Computed values

LDA predicts that cubic gold dioxide (Fd-3m) has a calculated band gap of 0.00 eV.
PBEsol predicts that orthorhombic Hf3Zn (Pmm2) has an energy of formation of 0.02 eV per atom.
PBE gives a sheet of CrOI (remark: not the ground state) an electron affinity of 4.54 eV.
PET-OMat-S (machine-learned potential) predicts that orthorhombic ordered Ta0.5Nb0.5N (Fdd2) has a bulk modulus of 332 GPa.
PBE predicts that aluminium (at p = 16 GPa) has a density of states within about 0.2 eV of the Fermi level of 0.338 states/eV per atom and a mean Fermi velocity of 14.78 10⁵ m/s.
PBEsol predicts that tetragonal PbTi2HfO6 (P4/mmm) has an energy of formation of -2.43 eV per atom.
MACE-MPA-0+D3(BJ) (machine-learned potential) gives trigonal ordered Na0.5Li0.5Te0.25Se0.75 (P3m1) (remark: without LO-TO splitting) a top optical phonon of 272 cm⁻¹.
PBEsol gives monoclinic PbGeSi4N8 (Pm) an energy of formation of -0.56 eV per atom.
CHGNet 0.3.0 (machine-learned potential) predicts that tetragonal Ba2TiRuO6 (P4/mmm) (at p = 4 GPa) has a volume of 12.9 Å³ per atom.
r2SCAN predicts that jacutingaite (Pt2HgSe3) has a volume of 21.6 Å³ per atom. In experiments on Pt2HgSe3 (C2/m), the volume is 23.82 Å³/atom (diffraction).
PBE gives cubic MgYAuPb (F-43m) (+2% isotropic strain within the (001) plane) a volume of 24.0 Å³ per atom.
PBE gives trigonal ordered In0.5Al0.5N (P3m1) (remark: doubtful) a mean electronic relative permittivity of 7.276 and a long-wavelength refractive index (mean over directions) of 2.697.